Formula	Space group	Theory	Volume per atom [Å³ per atom]	measured
Sn4SSe2Te	Cmmm	SevenNet-0 (machine-learned potential)	28.2	-
TiRhAs	F-43m	DFT-r2SCAN	16.8	TiRhAs (Pnma): volume 14.88 Å³/atom (diffraction)